Calculated properties

HSEsol run on NaBrO3 (P213) finished: static relative permittivity = 5.8 [measured: static permittivity = 5.7 (298 K, at 1 kHz, constant stress)]
r²SCAN+rVV10, with HSE06's ε∞ run on wolframite-type MnMoO₄ finished: static relative permittivity = 17.5 [measured: MnMoO4 (C2/m): static permittivity = 9.32 (polycrystal, 97% dense, microwave dielectric measurement)]
r²SCAN run on chalcopyrite CdSnP₂ (I4̄2d) finished: static relative permittivity = 13.5 [measured: static permittivity = 11.8 (chalcopyrite, 300 K, unpolarized, infrared)]
PBE0 run on BeTe (F-43m) finished: static relative permittivity = 7.9
revPBE run on NaCl-type RbBr finished: static relative permittivity = 6.7 [measured: static permittivity = 4.86 (298 K)]
RPBE run on CdCl2-type CoCl₂ (R3̄m) (remark: it relaxed far from the starting structure) finished: static relative permittivity = 6.1
PBE0 run on wurtzite CdS finished: static relative permittivity = 8.6 [measured: static permittivity = 9.12]
BLYP run on monoclinic Al₂Mo₃O₁₂ finished: static relative permittivity = 7.2
r²SCAN+rVV10 run on rhombohedral KIO3 (R3m) finished: static relative permittivity = 9.3 [measured: KIO3 (P1): static permittivity = 16.85 (298 K, at 2 MHz)]
LDA run on alpha-CsCl (Pm3̄m) finished: static relative permittivity = 7.3 [measured: static permittivity = 7.2]
r²SCANh run on Ba2TiGe2O8 (Cmm2) finished: static relative permittivity = 20.5
r²SCAN run on NdAlO3 (R-3c) finished: static relative permittivity = 23.5 [measured: static permittivity = 22.3 (perovskite, at microwave frequency)]
PBE run on tetragonal ZrO₂ (P4₂/nmc) finished: static relative permittivity = 91.8 [measured: static permittivity = 26 (tetragonal, ceramic, 298 K, at 100 kHz)]
r²SCAN+U, with HSE06's ε∞ run on bunsenite (NiO) (remark: with the DFT code's ε∞) finished: static relative permittivity = 11.4 [measured: static permittivity = 11.9 (cubic)]
LDA run on tetragonal NiTa₂O₆ (P4₂/mnm) finished: static relative permittivity = 30.3 [measured: static permittivity = 25 (ceramic, microwave frequency)]
r²SCAN0 run on α-SnS (Pnma) finished: static relative permittivity = 19.7 [measured: static permittivity = 32 (orthorhombic, distorted NaCl)]